Simulation summary

crystal, symmetry, system, functional, remark, result, measured
Zn4Se3Te, Cm, +3% uniaxial strain along [010], DFT (PBE), -, unit cell dimension a 13.67 Å; cell parameter along the b axis 4.266 Å; length of lattice vector c 7.082 Å; D_calc 5.128 g cm⁻³; mean nearest-neighbour (NN) spacing 2.505 Å; smallest first-neighbour distance of tellurium 2.635 Å, -
Ni20B6Sn3, Fm-3m, +3% uniaxial strain along [111], DFT (r2SCAN), -, unit cell dimension a 10.63 Å; D_calc 8.834 g cm⁻³; mean nearest-neighbour (NN) spacing 2.137 Å; smallest first-neighbour distance of nickel 2.061 Å; longest Ni bond length in the first coordination shell 2.157 Å; mean lateral strain ε_lat -0.916 %, unstrained Ni20B6Sn3 (Fm-3m): a = 10.598 Å (diffraction)
MnCu3, "Cmmm, orthorhombic", -, DFT (PBEsol), not the ground state, unit cell dimension a 5.165 Å; cell parameter along the b axis 7.152 Å; length of lattice vector c 2.585 Å; D_calc 8.542 g cm⁻³; mean nearest-neighbour (NN) spacing 2.556 Å; smallest first-neighbour distance of copper 2.556 Å, -
Ga2AlP3, I-4m2, -, DFT (PBEsol), -, unit cell dimension a 3.854 Å; length of lattice vector c 16.33 Å; D_calc 3.550 g cm⁻³; mean nearest-neighbour (NN) spacing 2.358 Å; smallest first-neighbour distance of gallium 2.356 Å; longest Ga bond length in the first coordination shell 2.359 Å, -
K2SbNbO6, "P4/mmm, tetragonal", -2.4% biaxial strain in the (001) plane, DFT (PBEsol), -, unit cell dimension a 3.891 Å; length of lattice vector c 8.009 Å; D_calc 5.325 g cm⁻³; mean nearest-neighbour (NN) spacing 2.117 Å; smallest first-neighbour distance of oxygen 1.945 Å; longest O bond length in the first coordination shell 2.007 Å, -
ScInO3, "P6_3/mmc, hexagonal", -, DFT (PBE), -, unit cell dimension a 3.466 Å; length of lattice vector c 12.72 Å; D_calc 5.214 g cm⁻³; mean nearest-neighbour (NN) spacing 2.106 Å, -
SnSi4Ge5, "R3m, rhombohedral", -2% biaxial strain in the (0001) plane, DFT (PBEsol), -, unit cell dimension a 3.911 Å; length of lattice vector c 49.57 Å; D_calc 4.509 g cm⁻³; mean nearest-neighbour (NN) spacing 2.403 Å; smallest first-neighbour distance of silicon 2.371 Å; longest Si bond length in the first coordination shell 2.399 Å, -
Pd2Ni2GeSi, "P-6m2, hexagonal", -, DFT (PBEsol), -, unit cell dimension a 4.137 Å; length of lattice vector c 5.195 Å; D_calc 9.293 g cm⁻³; mean nearest-neighbour (NN) spacing 2.441 Å, -